Computed values

Q: What does DFT-r2SCAN give for Cd1 Cr2 O8 Sr1 (space group I-4m2, #119)?
A: The calculated smallest direct gap is 2.659 eV.

Task: estimate the DFT (LDA) result for perovskite RbCaH3.
Answer: average electron effective mass 0.48 m0

Q: What does DFT-HSE06 give for Sr2AgBi (space group Pm-3m)?
A: The calculated electronic band gap is 0.00 eV.

Task: estimate the DFT-PBEsol result for A15 Nb3Si (space group Pm-3n, #223) (-2.25% biaxial strain parallel to (001)).
Answer: volume per atom 15.7 Å³ per atom
When unstrained Nb3Si (Pm-3m) is measured, the volume is 18.79 Å³/atom (diffraction).

Q: What does rVV10 give for C26H16 (space group P-1) (remark: doubtful: the gap is so narrow that the bands may be crossed or inverted)?
A: The calculated electronic band gap is 0.11 eV.
As measured, it has an optical gap of 1.4 eV (lowest singlet exciton).

Q: What does DFT-PBEsol give for C3 Hf2 O1 Zr2 (space group R-3m, #166) (15 GPa)?
A: The DOS within ~0.2 eV of E_F is 0.281 states/eV per atom, the Hill-averaged shear modulus G_H is 187.0 GPa, the VRH Young's modulus is 462.9 GPa, the C11 is 546.0 GPa, the C12 is 154.6 GPa and the C13 is 192.1 GPa.

Q: What does DFT-HSE06 give for SiGeO4 (space group I-4)?
A: The volume per atom is 15.8 Å³ per atom.

Q: What does M05-2X give for Ag1 Cl6 Ni1 Rh1 (space group P-31m, #162)?
A: The calculated electronic band gap is 5.38 eV.

Q: What does DFT-PBEsol give for Al1 Mg6 Sn1 (space group P4/mmm, #123) (+1.5% biaxial strain parallel to (100))?
A: The DOS within ~0.2 eV of E_F is 0.426 states/eV per atom, the strain-induced change in total energy is 2.736 meV atom⁻¹ and the mean biaxial stress (tension positive) is 1.096 GPa.

Task: estimate the DFT-r2SCAN result for Cr8 Hf2 Ta1 W1 (space group P-4m2, #115).
Answer: incompressibility 240 GPa

Task: estimate the DFT-PBEsol result for Ni3 Pt5 (space group Cmmm, #65) (collinear AFM, moments changing sign from one (100) plane to the next).
Answer: DOS within ~0.4 eV of E_F 1.748 states/eV per atom, largest on-site spin moment 0.330 μ_B and relative energy E_rel (FM-initialized state taken as zero) 33.86 meV per Ni atom

Q: What does DFT-PBEsol give for Co3 Ni5 (space group P4/mmm, #123)?
A: The lowest optical phonon frequency at Γ (imaginary shown as negative) is 92.64 cm-1.